{"compound": "orthorhombic TiSn₂", "space_group": "Fddd", "system": "using the MoSn₂ cell parameters", "method": "HSEsol", "density of electronic states g(E) within roughly 0.4 eV on either side of the Fermi level [states/eV per atom]": 0.491}
{"compound": "Ti2SiBiTe2", "space_group": "P-4m2", "method": "BEEF-vdW", "formation energy per atom [eV/atom]": -0.3}
{"compound": "tetragonal NbPd", "space_group": "P4/mmm", "method": "MACE-MPA-0 (machine-learned potential)", "lowest zone-centre optic mode frequency (negative when imaginary) [cm⁻¹]": 128.0}
{"compound": "Ti2Se3Te", "space_group": "P-6m2", "method": "rev-vdW-DF2", "mean atomic volume [Å³ per atom]": 23}
{"compound": "rhombohedral La₂Co", "space_group": "R3̄m", "method": "r²SCAN", "formation energy per atom [eV/atom]": 0.0}
{"compound": "tetragonal FeCo₂Ni", "space_group": "I4̄m2", "method": "HSE06", "remark": "doubtful: it includes the strain energy of another functional's geometry", "formation energy per atom [eV/atom]": -0.1}
{"compound": "trigonal PdGe₄", "space_group": "P3₁21", "method": "r²SCAN", "formation energy per atom [eV/atom]": 0.1}
{"compound": "LaRhP", "space_group": "P63/mmc", "method": "vdW-DF3-opt2", "density of electronic states g(E) within roughly 0.2 eV on either side of the Fermi level [states/eV per atom]": 0.911, "Voigt–Reuss–Hill shear modulus [GPa]": 40.74, "Young's modulus (Voigt–Reuss–Hill average) [GPa]": 109.9, "C11 [GPa]": 202.7, "C12 [GPa]": 127.5, "C13 [GPa]": 76.44}
{"compound": "monoclinic WSe₂", "space_group": "P2₁/m", "method": "HSE06+D3(BJ)", "remark": "doubtful: it includes the strain energy of another functional's geometry", "formation energy per atom [eV/atom]": -0.5, "lab value": "WSe2 (P63/mmc): formation enthalpy -185.3 kJ/mol, or -0.6402 eV/atom (298 K)"}
{"compound": "Mg2PdO3", "space_group": "Immm", "system": "+2.25% shear strain between [100] and [010]", "method": "r²SCAN", "avg. NN distance r_NN [Å]": 2.087, "shortest O–neighbor distance in the first coordination shell [Å]": 2.056, "maximum first-shell bond length around oxygen [Å]": 2.282}
{"compound": "LiY2RuO6", "space_group": "C2/m", "method": "WC", "remark": "doubtful: the gap is so narrow that the bands may be crossed or inverted", "calculated band-gap energy [eV]": 0.1}
{"compound": "tetragonal Ru₃IrNiAl₅", "space_group": "P4mm", "method": "SevenNet-l3i5 (machine-learned potential)", "formation energy per atom [eV/atom]": -0.8}
{"compound": "tetragonal Sr₅CaCd₄", "space_group": "P4/mmm", "system": "(001)-plane biaxial strain: -2%", "method": "r²SCAN", "density of electronic states g(E) within roughly 0.2 eV on either side of the Fermi level [states/eV per atom]": 0.790, "strain-induced change in total energy [meV per atom]": 4.598, "mean biaxial stress (tension positive) [GPa]": -0.928}
{"compound": "monoclinic C₆H₁₄O₅", "space_group": "C2", "system": "at 3 GPa", "method": "r2SCAN+D3(BJ)", "lowest zone-centre optic mode frequency (negative when imaginary) [cm⁻¹]": 72.43}
{"compound": "C4H10F4GeS2", "space_group": "P21/c", "method": "SCAN0", "calculated direct band gap [eV]": 7.001}
{"compound": "rhombohedral Na₂Hg₂CaBi₂", "space_group": "R3̄m", "method": "PET-MAD-S 1.6 (machine-learned potential)", "C11 [GPa]": 31.75, "C12 [GPa]": 35.69, "C13 [GPa]": 23.19, "C33 [GPa]": 34.11, "C44 [GPa]": 7.51}